Calculations on Mn$_4$ZnO$_8$ (C2/m) with RPBE yield a magnetization M of 0.15 μ_B/atom.
Calculations on Ru3Al (Fm-3m) (on the lattice of Cu3Al) with MACE-MPA-0 (machine-learned potential) (remark: without LO-TO splitting) yield an ω$_{max}$(Γ) of 353 cm^-1.
Calculations on ε-ZrH$_2$ (I4/mmm) (under 12 GPa) with DFT-LDA yield an atomic volume of 8.2 Å³/atom. Measurements on ZrH2 (I4/mmm) at ambient pressure find a volume of 9.25 Å³/atom (diffraction).
Calculations on Si11C (Pm) with GGA-PBE yield a near-Fermi-level density of states (DOS, window half-width ≈ 0.4 eV) of 0.066 states/eV per atom.
Calculations on AlTaO$_4$ (P$\bar{4}$m2) with GW (G₀W₀@PBE) yield a calculated bandgap of 4.42 eV.
With DFT-LDA, we obtain for Mg$_2$CdZnO$_4$ (C2/m) ((100) plane strained biaxially by -2%) (remark: doubtful: it includes the strain energy of another functional's geometry) a strain-induced change in total energy of 2.095 meV atom⁻¹.
Calculations on lacunar spinel Mo$_4$AlS$_8$ (F$\bar{4}$3m) with GGA-PBEsol yield a length of lattice vector a of 9.662 Å, a mass density of 4.913 g cm⁻³, an average nearest-neighbor distance ⟨d$_{NN}$⟩ of 2.310 Å, a shortest Al–X distance (X in the first shell) of 2.268 Å and a longest Al bond length in the first coordination shell of 2.268 Å. Experiment gives it a = 9.719 Å (diffraction).
With GGA-PBEsol, we obtain for Sb2Fe2P3Cl3 (Pmm2) a length of lattice vector a of 3.333 Å, a b of 8.751 Å, a unit cell dimension c of 6.744 Å, a mass density of 4.681 g cm⁻³ and an average nearest-neighbor distance ⟨d$_{NN}$⟩ of 2.317 Å.
With GGA-PBE, we obtain for Hf$_2$ZrS$_6$ (R$\bar{3}$) a calculated E$_g$^dir of 1.492 eV.
Calculations on TaPtSe$_4$ (P2/m) with PBE+D3(BJ) yield a near-Fermi-level density of states (DOS, window half-width ≈ 0.2 eV) of 0.564 states/eV per atom.
Calculations on ordered AlSe$_{0.75}$S$_{0.25}$ (P3m1) with mBJ yield a hole effective mass (harmonic mean over directions) of 0.719 mₑ.
Calculations on Cu$_3$NbO$_4$ (P$\bar{4}$3m) with GGA-PBEsol (remark: doubtful: the gap is so narrow that the bands may be crossed or inverted) yield a calculated bandgap of 0.02 eV.
With GFN1-xTB (tight binding), we obtain for rock-salt InAs (remark: without LO-TO splitting) an ω$_{max}$(Γ) of 207 cm^-1. Experiment gives InAs (zinc blende, F-43m) a highest zone-centre phonon of 218.7 cm⁻¹ (300 K, micro-Raman backscattering).
With GGA-PBE, we obtain for NiO (P4$_2$/mmc) (+1% uniaxial deformation along [100]) a lowest ω$_{opt}$(Γ) (< 0 if imaginary) of 207.6 cm^-1.
With GGA-PBE, we obtain for Na$_2$ZnSi$_2$O$_6$ (Fdd2) an atomic volume of 13.4 Å³/atom. Experiment gives it a volume of 12.87 Å³/atom (diffraction).
Calculations on ordered ZrSe$_{0.5}$Te$_{1.5}$ (P$\bar{3}$m1) (P$\bar{3}$m1 site ordering, fraction of unlike pairs = 5%) with PET-OMat-S (machine-learned potential) (remark: doubtful: it includes the strain energy of another functional's geometry) yield a formation enthalpy of -0.88 eV atom⁻¹.